Calculated properties

Q: What does HSE06 hybrid DFT give for tetragonal Be₂CuBS₄ (#121)?
A: The volume is 14.2 A^3/atom.

Q: What does r2SCAN meta-GGA give for orthorhombic Lu₂BN₂ (#63)?
A: The volume is 11.9 A^3/atom.

Task: estimate the r2SCAN+rVV10 result for rhombohedral Li₃B₂ (#166).
Answer: volume 13.3 A^3/atom

Task: estimate the r2SCAN+rVV10 result for orthorhombic Rh₂RbH₇ (#65).
Answer: volume 9.1 A^3/atom

Task: estimate the r2SCAN+rVV10 result for CaY2SbPo2 (P-3m1).
Answer: volume 31.6 A^3/atom

Q: What does r2SCAN meta-GGA give for orthorhombic CdMgCa (#62)?
A: The volume is 27.1 A^3/atom.

Q: What does r2SCAN meta-GGA give for rhombohedral B₂S₃ (#167)?
A: The volume is 19.0 A^3/atom.
Experimentally, B2S3 (P21/c) has a volume of 20.04 Å³/atom (diffraction).

Task: estimate the DFT (PBE) result for hexagonal Cu₃Ti₂Zr₂ (#191).
Answer: volume 16.1 A^3/atom